crystal & space group & case & functional & remark & result & experimental value \\
\hline
PtSi & Pnma & on the lattice of NiSi & GGA-PBEsol & - & average nearest-neighbour interatomic distance 2.301 Å; ⟨d⟩ from the Pt site to its 10 NNs 2.465 Å & - \\
RbLiSO$_{4}$ & P6$_{3}$, #173 & - & MACE-MPA-0 (machine-learned potential) & - & G$_{Hill}$ 18.53 GPa; Young's modulus (Voigt–Reuss–Hill average) 47.34 GPa; elastic constant C$_{11}$ 54.80 GPa; elastic constant C$_{12}$ 25.99 GPa; elastic constant C$_{13}$ 21.47 GPa; elastic constant C$_{33}$ 72.53 GPa & - \\
Cu2CoSe3 & P-6m2 & - & AM05 & - & DOS within ~0.4 eV of E$_{F}$ 0.720 states/eV per atom; spin polarisation of the electronic states near the Fermi level -41.83 %; highest spin moment of any atom 1.715 μB & - \\
SbB$_{3}$N$_{4}$ & Amm2, #38 & - & MACE-MPA-0 (machine-learned potential) & doubtful: it includes the strain energy of another functional's geometry & ΔE$_{f}$ -0.2 eV/atom & - \\
SbB$_{5}$P$_{6}$ & Cm, #8 & - & r²SCAN & doubtful: it includes the strain energy of another functional's geometry & ΔE$_{f}$ -0.1 eV/atom & - \\
CdZrN$_{2}$ & R$\bar{3}$m, #166 & - & HSE06@PBE & - & calculated E$_{gap}$ 2.7 eV & - \\
AlTaCo$_{6}$ & P4/mmm, #123 & - & LDA & - & ΔE$_{f}$ -0.3 eV/atom & - \\
Mo$_{4}$GaSe$_{8}$ & F$\bar{4}$3m, #216 & biaxially strained by -2.4% in the (110) plane & MACE-MPA-0 (machine-learned potential) & - & E(ε) − E(0) 10.60 meV atom⁻¹; mean in-plane normal stress in the tension-positive convention -3.483 GPa & - \\
GeHfO$_{4}$ & P$\bar{6}$m2, #187 & - & GGA-PBEsol & doubtful & average nearest-neighbour interatomic distance 1.796 Å; unit-cell edge length a 6.037 Å; c-axis length 9.768 Å & - \\
FeCoPt & I4mm, #107 & - & MACE-MPA-0 (machine-learned potential) & without LO-TO splitting & maximum zone-center phonon frequency (no LO-TO splitting) 210 1/cm & - \\
CrTiCN & P4/mmm, #123 & -3% [100] uniaxial strain, lateral dimensions fixed & PET-OMat-S (machine-learned potential) & not the ground state & E(ε) − E(0) 9.238 meV atom⁻¹; uniaxial tensile stress (negative in compression) -10.91 GPa & - \\
Ti$_{2}$HfCN$_{2}$ & C2/m, #12 & - & PET-MAD-S 1.6 (machine-learned potential) & - & volume 11 Å^3/atom & - \\
MoWCo$_{6}$ & P$\bar{6}$m2, #187 & - & EAM (force field) & without LO-TO splitting & maximum zone-center phonon frequency (no LO-TO splitting) 293 1/cm & - \\
2H-SnS$_{2}$ & P$\bar{3}$m1, #164 & biaxially strained by +1% in the (0001) plane & PBE+D3(BJ) & - & unit-cell edge length a 3.705 Å; c-axis length 5.745 Å; ρ 4.446 g/cm³; average nearest-neighbour interatomic distance 2.593 Å; minimum distance from S to its nearest neighbors 2.593 Å; longest center-to-vertex distance in the S coordination polyhedron 2.593 Å & unstrained SnS2 (hP3, P-3m1): a = 3.64 Å; unstrained SnS2 (hexagonal, P-3m1): density 4.5 g/cm³ \\
AgCu5I6 & Pm & +0.75% uniaxial strain along [010] & GGA-PBE & - & volume 29 Å^3/atom & - \\
Cd$_{3}$ZnSe$_{4}$ & P3m1, #156 & +4.5% [11$\bar{2}$0]/[1$\bar{1}$00] shear strain & GLLB-SC & - & m$_{h}$* (harmonic average over directions) 0.285 m_0 & - \\
BiSeCl & Pnma, #62 & +3.38% [010]/[001] shear strain & HSE06@PBE & - & calculated E$_{g}$^dir 2.388 eV & - \\
Ge$_{2}$TeS & P4/mmm, #123 & - & r²SCAN & - & ΔE$_{f}$ 0.0 eV/atom & - \\
α-Ga$_{2}$O$_{3}$ & R$\bar{3}$c, #167 & biaxially strained by -1.5% in the (0001) plane & GGA-PBEsol & - & electron effective mass m* 0.24 m_0 & Ga2O3 (alpha (corundum, rhombohedral), R-3c): electron mass 0.316 m_e (film, along c, infrared ellipsometry) \\
SnSiO$_{4}$ & C2, #5 & - & MACE-MPA-0 (machine-learned potential) & - & incompressibility 35 GPa & - \\
TaPtNi$_{2}$Si$_{4}$ & Pm, #6 & - & GGA-PBEsol & - & volume 14 Å^3/atom & - \\
SnSeTe & Pm, #6 & - & PBE+D3(BJ) & - & ⟨d⟩ from the Sn site to its 8 NNs 3.141 Å & - \\
Y$_{3}$In$_{4}$N$_{7}$ & C2/m, #12 & lattice fixed to that of Y$_{3}$Sc$_{4}$N$_{7}$ & GGA-PBE & - & calculated E$_{g}$^dir 1.573 eV & - \\
CdCoF$_{4}$ & Cmmm, #65 & ferromagnetically ordered & PBEsol+U & - & calculated E$_{gap}$ 2.2 eV & - \\